Calculations on Sr2CuO2Br (R-3m) with PBE yield a net spin moment of 0.0 μB per atom.
Calculations on Co2CrBr6 (Pnnm) with r2SCAN+U yield a volume of 26 A^3/atom.
Calculations on KNa(NO3)2 (R-3) with r2SCAN yield a calculated minimum direct band gap of 3.66 eV.
With r2SCAN, we obtain for NaRhH6 (Amm2) a volume of 10 A^3/atom.
Calculations on CaInGe (P63/mmc) with r2SCAN yield a B_0 of 47 GPa.
With r2SCAN+rVV10, we obtain for KNaTe (Pnma) a volume of 33 A^3/atom. In the lab, it shows a volume of 33.78 Å³/atom (diffraction).
With r2SCAN, we obtain for GdMg3Ag4 (Im-3m) an enthalpy of formation of -0.1 eV/atom.
Calculations on NaGd2CF3 (R3m) with PBE yield an enthalpy of formation of -2.4 eV/atom.
With r2SCAN+U fit to orders, Monte Carlo, we obtain for CeCrOsO6 (P312) (transition: Curie) a T_C from J_ij fitted to energies of spin configurations of 113 K.
Calculations on iron dioxide (FeO2) (P42/mnm) with r2SCAN yield a net spin moment of 0.0 μB per atom.
With PBE, we obtain for Re4Ir5Zn (P-6m2) a net spin moment of 0.0 μB per atom.
With r2SCAN, we obtain for Ca6NiCdSn (Immm) an enthalpy of formation of -0.3 eV/atom.
With HSE06, we obtain for GeSiP2 (R3m) a calculated band gap E_g of 1.1 eV.
With PBE, we obtain for Li2TiN2 (P-3m1) a ρ_calc of 3.35 g cm⁻³ and an E_coh of 4.86 eV/atom.
Calculations on AuIrS2 (R-3m) with HSE06 yield a calculated minimum direct band gap of 2.49 eV.
Calculations on NiTi2S4 (C2/m) with r2SCAN yield a volume of 16 A^3/atom.
Calculations on Fe7Sn (Im-3m) (transition: Curie) with PBE force theorem yield a θ_CW (magnetic force theorem) of 1901 K, a magnon bandwidth from the magnetic force theorem of 760 meV and a D_sw (magnetic force theorem) of 336 meV Å².
Calculations on Te2Se (P1) with HSE06 yield a calculated band gap E_g of 0.3 eV.
With HSEsol, we obtain for orthorhombic plumbous chloride a net spin moment of 0.0 μB per atom.
With PBE, we obtain for strontium sulphate (SrSO4) (I41/a) a ρ_calc of 3.83 g cm⁻³, a decomposition energy (negative if stable) of 52 meV/atom and an E_coh of 5.03 eV/atom. As measured, SrSO4 (Pnma) has a density of 3.96 g/cm³ (288 to 298 K).
Calculations on K2PtI4Cl2 (I4/mmm) with r2SCAN+rVV10 yield an enthalpy of formation of -1.1 eV/atom.
With r2SCAN, we obtain for BaCaRe2N4 (P4/mmm) an enthalpy of formation of -0.6 eV/atom.
With PBE, we obtain for MnCr2O6 (P42/mnm) a ρ_calc of 4.95 g cm⁻³, a decomposition energy (negative if stable) of 14 meV/atom, an E_coh of 5.25 eV/atom and a DOS at the Fermi level of 0.35 per eV per atom.
Calculations on Mn3Cu4As3 (Cmcm) with r2SCAN+rVV10 yield a ρ_calc of 7.44 g cm⁻³, a decomposition energy (negative if stable) of 46 meV/atom, an E_coh of 3.84 eV/atom and a DOS at the Fermi level of 0.17 per eV per atom.
With HSE06, we obtain for Li4Mg2AlSi (R-3m) a net spin moment of 0.0 μB per atom.
Calculations on LuMn2B2 (I4/mmm) with PBE yield an enthalpy of formation of -0.4 eV/atom.
Calculations on GdCo2IrB2 (Cmmm) with r2SCAN yield a net spin moment of 0.0 μB per atom.
Calculations on Hf3AlO (Pm-3m) with PBE yield a volume of 17 A^3/atom.
With r2SCAN+U, we obtain for Co4F13 (Immm) a volume of 12 A^3/atom.
Calculations on potassium hafnium fluoride (K2HfF6) (P-62m) with r2SCAN yield a ρ_calc of 5.03 g cm⁻³, a decomposition energy (negative if stable) of 49 meV/atom and an E_coh of 5.15 eV/atom. Experimentally, K2HfF6 (C2/c) has a density of 4.76 g/cm³.
Calculations on Ir3AgZn4 (Im-3m) with r2SCAN yield a net spin moment of 0.0 μB per atom.
Calculations on salt of tartar (K2CO3) (Fmm2) with r2SCAN yield a volume of 19 A^3/atom. Experimentally, K2CO3 (P21/c) has a volume of 15.66 Å³/atom (diffraction).